Computed values

| compound | symmetry | system | functional | remark | result | observed |
|---|---|---|---|---|---|---|
| Zr4GeC2 | Cmcm, no. 63 | - | DFT-r2SCAN | - | density 6.69 g/cm³; energy above competing phases 40 meV/atom; cohesive energy 6.89 eV/atom; states at Fermi level 0.43 per eV per atom | - |
| tetradymite Bi14Te13S8 | R-3 | (0001) surface | HSE06, as a correction to r2SCAN+rVV10 | - | ionisation energy by HSE06 5.09 eV; electron affinity by HSE06 at the most stable face 4.50 eV | - |
| double perovskite Ba2NiMoO6 | - | element: O, face: (1 1 0) | r2SCAN+U | - | energy of a vacancy of O in a face 2.90 eV | - |
| Na2Cu2ThS4 | C2/m, no. 12 | - | DFT-HSE06 | - | calculated band gap 1.9 eV | - |
| ScFeSi | Pnma | - | DFT-r2SCAN | - | elongation of the equilibrium shape 1.02; flatness of the equilibrium shape 1; share of the equilibrium shape on its main form of face 36 %; mean surface energy of the equilibrium shape 1.80 J/m²; formation energy of a 5 nm particle -0.390 eV per atom; sphericity of the equilibrium shape 0.95 | - |
| ScV2O6 | Pc | - | r2SCAN+U | - | magnetic moment 0.1 μB per atom | - |
| Pd13Hg3 | I4/mmm | - | DFT-r2SCAN | - | bulk modulus 164 GPa | - |
| anhydrite II (calcium sulfate) | - | - | DFT-HSE06 | - | calculated least direct gap 8.60 eV | - |
| YHf2N3 | P-3m1 | - | DFT-r2SCAN | - | magnetic moment 0.0 μB per atom | - |
| Hf4TlN2 | Cmcm | - | DFT-r2SCAN | - | calculated band gap 0.0 eV | - |
| TiNbAs | Pnma, no. 62 | - | DFT-r2SCAN | - | formation energy -0.8 eV per atom | - |
| Zr5Sn3 | P6_3/mcm, no. 193 | (10-10) facet | DFT (LDA) | - | surface energy 1.8 J/m² | - |
| Mg2Co3Si | P6_3/mmc, no. 194 | (20-23) facet | DFT-r2SCAN | - | surface energy 1.9 J/m² | - |
| SO2 | Aea2 | (102) surface | r2SCAN+rVV10 | may be polar | surface energy 0.3 J/m² | - |
| copper magnesium tin selenide (Cu2MgSnSe4) | Pmn2_1, no. 31 | - | DFT-r2SCAN | - | magnetic moment 0.0 μB per atom | - |
| Na2Al2O(BO3)2 | P-31c, no. 163 | - | DFT-HSE06 | - | calculated least direct gap 6.15 eV | - |
| NaAlSe2 | I4/mcm | - | r2SCAN+rVV10 | - | formation energy -1.2 eV per atom | - |
| HfNb2C2 | Immm, no. 71 | (001) facet | DFT-r2SCAN | - | work function 2.8 eV | - |
| Sc7Ru2Te2 | Imm2, no. 44 | - | r2SCAN+rVV10 | the magnetic order is undecided | largest atomic moment 0.37 μB; magnetisation 0.00 T; size of the spin polarisation at Fermi level 0.00 %; lead of parallel spins over the best other order -2 meV per magnetic atom | - |
| zirconium digermanide (ZrGe2) | Cmcm, no. 63 | - | r2SCAN+rVV10 | - | density 7.24 g/cm³; energy above competing phases -58 meV/atom; cohesive energy 5.36 eV/atom; states at Fermi level 0.26 per eV per atom | - |
| Mg2CdZnSe4 | I-42m, no. 121 | - | DFT-HSE06 | - | calculated band gap 2.7 eV | - |
| Pd5Sn2 | Ibam, no. 72 | (112) facet | DFT-r2SCAN | - | surface energy 1.2 J/m² | - |
| 2H-copper gallium oxide | P6_3/mmc, no. 194 | neutral point defect V_O | DFT-r2SCAN | - | change of the net moment by a vacancy 0.00 μB | - |
| TiNb2C3 | Immm, no. 71 | (010) facet | DFT-r2SCAN | - | surface energy 1.7 J/m² | - |
| CsYZnTe3 | Cmcm, no. 63 | (041) facet | r2SCAN+rVV10 | - | surface energy 0.4 J/m² | - |
| BaMg6O(PO4)4 | R-3m, no. 166 | - | DFT-r2SCAN | - | formation energy -2.8 eV per atom | - |
| TlNiF6 | R-3, no. 148 | - | r2SCAN+rVV10 | - | formation energy -2.0 eV per atom | - |
| Rh4B | P4/mbm, no. 127 | (001) facet | DFT-r2SCAN | - | surface energy 1.4 J/m² | - |
| W2In | P-3m1 | - | DFT-r2SCAN | - | volume 17 Å³ per atom | - |
| yttrium disilicate (Y2Si2O7) | P2_1/m, no. 11 | - | DFT-HSE06 | - | volume 13 Å³ per atom | volume 12.79 Å³/atom (diffraction) |
| NdIr3B2 | P6/mmm, no. 191 | (10-11) facet | RPBE | - | adsorption energy of O by RPBE -2.007 eV; adsorption energy of OOH by RPBE 2.43 eV; adsorption energy of O less that of OOH by RPBE -4.43 eV | - |
| Ag3SbTe2S2 | C2 | - | r2SCAN+rVV10 | - | density 5.99 g/cm³; energy above competing phases 87 meV/atom; cohesive energy 2.99 eV/atom | - |